{"compound": "Pt3Sn", "space_group": "P63/mmc", "method": "revTPSS", "average volume per atom [Å³/atom]": 16.1, "observed": "Pt3Sn (Pm-3m): volume = 16.00 Å³/atom (diffraction)"}
{"compound": "CdSnZn2Te4", "space_group": "I-4", "method": "PET-OMat-S (machine-learned potential)", "average volume per atom [Å³/atom]": 35.1}
{"compound": "InCuHf", "space_group": "P6_3mc", "method": "mBEEF", "average volume per atom [Å³/atom]": 18.2}
{"compound": "palmierite-type Nb2Ba3O8", "system": "under biaxial strain of -1.6% in the (0001) plane", "method": "r²SCAN", "average volume per atom [Å³/atom]": 17.1, "observed": "unstrained Nb2Ba3O8 (R-3m): volume = 17.29 Å³/atom (diffraction)"}
{"compound": "ZnPt2ScLa", "space_group": "I-4m2", "system": "under biaxial strain of +1.5% in the (001) plane", "method": "r²SCAN+SOC", "average volume per atom [Å³/atom]": 21.1}
{"compound": "CdSiF6", "space_group": "R-3", "system": "under biaxial strain of -2% in the (10-10) plane", "method": "SevenNet-0 (machine-learned potential)", "average volume per atom [Å³/atom]": 13.3}
{"compound": "Zn4YBa", "space_group": "Immm", "method": "rev-vdW-DF2", "average volume per atom [Å³/atom]": 24.0}
{"compound": "krypton", "space_group": "P6_3/mmc", "system": "under 3 GPa pressure", "method": "rVV10", "average volume per atom [Å³/atom]": 33.1}
{"compound": "Hg2Cd3Te5", "space_group": "R3m", "method": "Stillinger-Weber (force field)", "average volume per atom [Å³/atom]": 33.9}
{"compound": "ZrKCsF6", "space_group": "P312", "method": "r²SCAN+D3(BJ)", "average volume per atom [Å³/atom]": 22.6}
{"compound": "W2SeS2Te", "space_group": "Cm", "system": "uniaxial [001] strain of -1%", "method": "r²SCAN+rVV10", "average volume per atom [Å³/atom]": 20.6}
{"compound": "CaLa2Ni2", "space_group": "P2/m", "method": "HSE06", "average volume per atom [Å³/atom]": 27.1}